{"formula": "orthorhombic Mo₂₅Re₃", "sg": "Amm2, #38", "xc": "r²SCAN", "volume [Å³/atom]": 16}
{"formula": "trigonal Ba₂ThSn₂P₄", "sg": "P3̄m1, #164", "xc": "r²SCAN+rVV10", "volume [Å³/atom]": 28}
{"formula": "cubic Nb₂N₃", "sg": "Ia3̄, #206", "xc": "r²SCAN", "volume [Å³/atom]": 12}
{"formula": "EuSi62S", "sg": "R3m", "xc": "r²SCAN", "volume [Å³/atom]": 20}
{"formula": "RaHgTe2", "sg": "I4/mcm", "xc": "r²SCAN+rVV10", "volume [Å³/atom]": 35}
{"formula": "Cu15O8", "sg": "C2/m", "xc": "r²SCAN+U+rVV10", "volume [Å³/atom]": 13}
{"formula": "tetragonal Mg₂₄Zn₄V₃MoO₃₂", "sg": "P4/mmm, #123", "xc": "r²SCAN+U", "volume [Å³/atom]": 10}
{"formula": "NiSn3Sb4", "sg": "I-42m", "xc": "HSE06+D3", "volume [Å³/atom]": 30}
{"formula": "cubic Ca₃Pd₁₂Ag", "sg": "Im3̄m, #229", "xc": "BEEF-vdW", "volume [Å³/atom]": 18}
{"formula": "orthorhombic BaTiN₂", "sg": "Pbca, #61", "xc": "r²SCAN", "volume [Å³/atom]": 17}
{"formula": "orthorhombic IrPt₃Si₂", "sg": "Pmmm, #47", "xc": "r²SCAN", "volume [Å³/atom]": 15}
{"formula": "hexagonal Ba₃DyRu₂O₉", "sg": "P6₃/mmc, #194", "xc": "r²SCAN", "volume [Å³/atom]": 15, "expt.": "volume = 14.48 Å³/atom (diffraction)"}
{"formula": "MgBe3Se4", "sg": "P-4m2", "xc": "r²SCAN", "volume [Å³/atom]": 19}
{"formula": "Cs3Pd4Sn2", "sg": "P-6", "xc": "r²SCAN+rVV10", "volume [Å³/atom]": 39}
{"formula": "orthorhombic Pd₇Se₄", "sg": "P2₁2₁2, #18", "xc": "r²SCAN", "volume [Å³/atom]": 18}
{"formula": "monoclinic Ga₂Sb₄O₉", "sg": "P2₁, #4", "xc": "r²SCAN+rVV10", "volume [Å³/atom]": 14}
{"formula": "triclinic Lu₇CdW₄O₂₄", "sg": "P1, #1", "xc": "r²SCAN+U", "volume [Å³/atom]": 12}
{"formula": "tetragonal Na₂HgGeS₄", "sg": "I4̄, #82", "xc": "r²SCAN", "volume [Å³/atom]": 25}
{"formula": "orthorhombic Ge₄Se₃S", "sg": "Pmn2₁, #31", "xc": "r²SCAN", "volume [Å³/atom]": 23}
{"formula": "cubic Ni₉Be₃Si₄", "sg": "Pm3̄m, #221", "xc": "r²SCAN", "volume [Å³/atom]": 10}
{"formula": "monoclinic BiHgO₂Cl", "sg": "C2/m, #12", "xc": "r²SCAN+D4", "volume [Å³/atom]": 22}
{"formula": "cubic La₃Y₂Al₃O₁₂", "sg": "Ia3̄d, #230", "xc": "r²SCAN", "volume [Å³/atom]": 14}
{"formula": "orthorhombic CaY₂Be₂P₄ON₁₀", "sg": "Cmm2, #35", "xc": "r²SCAN", "volume [Å³/atom]": 11}
{"formula": "hexagonal Sr₂La₃Ge₃", "sg": "P6₃/mcm, #193", "xc": "r²SCAN+rVV10", "volume [Å³/atom]": 31}
{"formula": "Cr2Al", "sg": "I4/mmm", "xc": "r²SCAN", "volume [Å³/atom]": 13}
{"formula": "cubic Ti₁₃Rh₄Pt₁₅N₆", "sg": "Pm3̄m, #221", "xc": "PBEsol", "volume [Å³/atom]": 13}
{"formula": "monoclinic MgHfS₃", "sg": "C2/m, #12", "xc": "r²SCAN", "volume [Å³/atom]": 21}
{"formula": "Sb8O9", "sg": "R3m", "xc": "r²SCAN+rVV10", "volume [Å³/atom]": 20}
{"formula": "tetragonal bismuth zinc oxyborate", "sg": "P4̄2₁m, #113", "xc": "HSE06+D3", "volume [Å³/atom]": 11, "expt.": "Bi2ZnB2O7 (Pba2): volume = 12.13 Å³/atom (293 K, diffraction)"}
{"formula": "GdY2Sc2ZrO12", "sg": "Cm", "xc": "r²SCAN", "volume [Å³/atom]": 12}
{"formula": "orthorhombic Y₃GaS₆", "sg": "Cmc2₁, #36", "xc": "r²SCAN", "volume [Å³/atom]": 23}
{"formula": "orthorhombic WNi₆Sn", "sg": "Pmm2, #25", "xc": "r²SCAN", "volume [Å³/atom]": 12}